HSE06 gives Al3N2P (P3m1, no. 156) a volume of 13.2 Å³ per atom.
r2SCAN+SOC gives HfMo2SiC4 (P3m1, no. 156) a volume of 12.9 Å³ per atom.
r2SCAN gives CuAgCdSiS2Te2 (C2, no. 5) a volume of 24.9 Å³ per atom.
PBEsol gives Nb2VMn3 (P4/mmm, no. 123) (ε_biax = +3% in the (110) plane) a volume of 13.5 Å³ per atom.
PET-OMat-S+D3(BJ) (machine-learned potential) predicts that barium triselenide (Cmcm, no. 63) has a volume of 33.0 Å³ per atom. As measured, BaSe3 (P-421m) has a volume of 28.15 Å³/atom (diffraction).
HSE12s+SOC gives SrAu5Zn (I-4m2) a volume of 19.7 Å³ per atom.
SG4 gives ZnPbBiSb (Cc) a volume of 33.5 Å³ per atom.
PBEsol gives Ga7As4Sb3 (R3m, no. 160) (at a pressure of 4 GPa) a volume of 23.7 Å³ per atom.
HSE06 gives Ga3As2Sb (Cm) a volume of 24.9 Å³ per atom.
HSE06 predicts that CsAgAsCl6 (C2, no. 5) (uniaxially strained by +0.5% along [001]) has a volume of 34.8 Å³ per atom.
r2SCAN gives MgHgSi2Sb4 (I-4, no. 82) a volume of 30.3 Å³ per atom.
LDA gives HgZnSSe (R3m, no. 160) (ε_biax = -1.5% in the (0001) plane) a volume of 22.8 Å³ per atom.